Calculated properties

- HgAlTeBr (P3m1): DD-r2SCANH computed direct band gap 3.511 eV
- ZnInAlSe3S (P1, no. 1): DFT (PBEsol) formation energy -0.72 eV/atom
- Zn2SeTe (Pmmn): DFT-LDA mean atomic volume 20.4 Å³ per atom
- CaZn3Al4 (P4/mmm): vdW-DF3-opt1 mean atomic volume 18.2 Å³ per atom
- SnZnSe2 (R3m, no. 160): r2SCAN+D3(BJ) computed band gap Eg 0.79 eV
- FePtRhGe (F-43m, no. 216): LDA (VWN) magnetization M 0.78 Bohr magnetons per atom
- Ag2HgSnTe4 (I-42m): r2SCAN50 mean atomic volume 33.2 Å³ per atom
- MgZrPd2 (P4/mmm): SevenNet-l3i5 (machine-learned potential) (remark: without LO-TO splitting) highest Γ-point phonon frequency 241 cm^-1
- ordered W0.75Mo0.25SO (Pm, no. 6), -3% uniaxial strain parallel to [100]: r2SCAN+D3(BJ) (remark: without LO-TO splitting) highest Γ-point phonon frequency 662 cm^-1
- KH2N (Cm, no. 8): DFT (PBEsol) highest Γ-point phonon frequency of the simulation cell 3360 cm^-1
- Ta2FeCoNi4 (Cmmm, no. 65): DFT-LDA mean density of states in a window of roughly ±0.2 eV centred on EF 0.996 states/eV per atom, spin polarization near EF -52.22 %, largest local spin magnetic moment μ_spin 1.341 μ_B
- SnZn3Te4 (P-43m, no. 215): HSE06 hybrid DFT (remark: doubtful) computed band gap Eg 0.24 eV
- NiPtAl2 (P4/mmm, no. 123), -1.6% uniaxial strain parallel to [001]: SevenNet-l3i5 (machine-learned potential) (remark: doubtful: it relaxed to a cell whose proportions differ from the given one's by over 8%) lowest ω_opt(Γ) (< 0 if imaginary) 33.17 cm^-1
- PtAg3 (P4/mmm, no. 123): PET-OMat-S (machine-learned potential) mean atomic volume 17.1 Å³ per atom
- Ta2TiCo9 (P-3m1, no. 164), -3% (0001) biaxial strain: EAM (force field) (remark: without LO-TO splitting) highest Γ-point phonon frequency 388 cm^-1
- cubic indium sesquioxide, -1.5% (111) biaxial strain: DFT (PBEsol) (remark: doubtful) mean high-frequency relative permittivity 4.847, polarization-averaged long-wavelength refractive index 2.201 [measured: unstrained In2O3 (Ia-3): electronic permittivity 4.5; unstrained In2O3 (cubic, Tl2O3 type, Ia-3): refractive index 2.08 (at 589.3 nm)]
- LaAgCdAs2 (P3m1, no. 156): r2SCAN meta-GGA mean atomic volume 24.3 Å³ per atom
- Ga3Al2P4As (R3m): r2SCAN+D4 mean atomic volume 20.6 Å³ per atom
- CuAu-ordered Ga0.5Al0.5N, at 3 GPa: r2SCAN meta-GGA lowest ω_opt(Γ) (< 0 if imaginary) 258.6 cm^-1, κl,avg (300 K) 160.5 W m-1 K-1, lattice thermal conductivity perpendicular to the c axis at 300 K 175.9 W m-1 K-1, lattice contribution to the c-axis thermal conductivity at 300 K 129.9 W m-1 K-1, lattice thermal conductivity (κxx + κyy + κzz)/3 at 300 K with one isotope per element 173.4 W m-1 K-1
- body-centered cubic metallic lithium, -2.4% uniaxial strain parallel to [001]: HSE06 hybrid DFT computed band gap Eg 0.00 eV [measured: unstrained Li (bcc, Im-3m): band gap 0 eV (a metal, no gap)]
- ScGe2SbSe5 (Cm, no. 8): r2SCAN+rVV10 mean atomic volume 24.8 Å³ per atom
- Sr2CdSe3 (Immm): DFT (PBEsol) CBM effective mass 0.16 m_e
- Al5NAs4 (R3m, no. 160): PET-OMAD-S (machine-learned potential) (remark: without LO-TO splitting) highest Γ-point phonon frequency 690 cm^-1
- Ba2TlNbO6 (I4/m, no. 87): r2SCAN meta-GGA formation energy -2.61 eV/atom
- CaBi2ZrO6 (R-3, no. 148): SG4 elastic constant C13 39.51 GPa, elastic constant C33 128.5 GPa, elastic constant C44 46.03 GPa, νH 0.260, longitudinal acoustic velocity (polycrystalline average) 4.580 km/s, polycrystalline transverse sound velocity 2.609 km/s
- ordered In0.25Al0.75P0.5Sb0.5 (Cm, no. 8): r2SCAN+SOC (remark: doubtful: it includes the strain energy of another functional's geometry) formation energy -0.41 eV/atom
- Sr2CuO2I (R-3m, no. 166): HSE06 hybrid DFT computed band gap Eg 4.13 eV
- Zr4CN3 (I4/mmm, no. 139): r2SCAN+rVV10+SOC mean atomic volume 12.2 Å³ per atom
- YScC (P2/m, no. 10), +2.4% [010] uniaxial strain, lateral dimensions fixed: HSE06 hybrid DFT mean density of states in a window of roughly ±0.2 eV centred on EF 0.441 states/eV per atom, strain energy per atom 6.392 meV atom⁻¹, longitudinal stress in uniaxial tension (+) or compression (−) 4.238 GPa
- strontia (SrO) (P63mc, no. 186), at the lattice parameters of BaO: r2SCAN meta-GGA (remark: without LO-TO splitting) highest Γ-point phonon frequency 424 cm^-1 [measured: unstrained SrO (Fm-3m): highest zone-centre phonon 224.2 cm⁻¹ (TO mode)]
- PtNiSi4 (R-3m, no. 166): HSE06 hybrid DFT incompressibility 164 GPa
- La2Ag3Cu (Cm, no. 8): DFT (PBEsol) intrinsic resistivity at 300 K 42.5 uOhm cm